r2SCAN+rVV10 predicts that AgO (silver oxide) in Fm3̄m has an energy of formation of -0.1 eV per atom. In experiments on AgO (P21/c), the formation enthalpy is -12 kJ/mol (at 298 K).

r2SCAN+rVV10 gives MgPtPb intermetallic in F4̄3m a net moment of 0.0 μB per atom.

r²SCAN predicts that LiMoP (lithium molybdenum phosphide) in F4̄3m has a net moment of 0.4 μB per atom.

HSE06, of the electrons alone, at long wavelengths gives Na₃N₆F in P3̄m1 a birefringence of 0.281 and a refractive index of 1.452.

r²SCAN gives BaPbZr₂O₆ (barium lead zirconium oxide) in R3 a volume of 15 Å³ per atom.

HSE gives perovskite ZrBaS₃ a theoretical least direct gap of 1.80 eV. In the lab, ZrBaS3 (Pnma) shows a band gap of 1.73 eV (perovskite, direct, UV-Vis and photoluminescence).

HSE predicts that TiOF₂ in Pm has an electronic permittivity of 2.98, a lowest optical vibration at Γ of 106 cm⁻¹, a highest vibration at Γ, with the longitudinal shift of 1076 cm⁻¹, a largest principal Born charge of Ti of 7.49 e and a largest principal refractive index of 1.91.

r2SCAN+rVV10, averaged at 300 K gives InTeI in P2₁/c a mean hole mass of 1.12 mₑ.

GGA-PBEsol gives Sb2S3 in P21/m (remark: without LO-TO splitting) a top optical phonon of 315 cm⁻¹.

r²SCAN predicts that Y3Pd20Si6 in Fm-3m has a density of 9.33 g/cm³, an energy above competing phases of -38 meV/atom, a cohesive energy of 5.05 eV/atom and a states at Fermi level of 0.44 per eV per atom.

GGA-PBEsol predicts that Li₂KBO₃ in Amm2 has a volume of 15 Å³ per atom. Measurements on Li2KBO3 (Pnma) find a volume of 11.82 Å³/atom (diffraction).

r²SCAN predicts that LaAl2Si2 in P-3m1 has a resistivity at 300 K of a square wire 8 nm wide in r2SCAN of 26.6 μΩ cm.

r2SCAN with independent particles and HSE06's gap, at long wavelengths predicts that InBF₄ in Pnma has a long-wave birefringence by independent particles of 0.007 and a long-wave refractive index by independent particles of 1.61.

r2SCAN+rVV10 predicts that NaRaBaO (sodium radium barium oxide) in Cmm2 has a volume of 46 Å³ per atom.

r2SCAN+rVV10 predicts that TlOBr in Pmmn has a mean electron mass of 0.21 electron masses.

r²SCAN gives PdAsS in P2₁3 a volume of 18 Å³ per atom. Experiment gives it a volume of 17.56 Å³/atom (diffraction).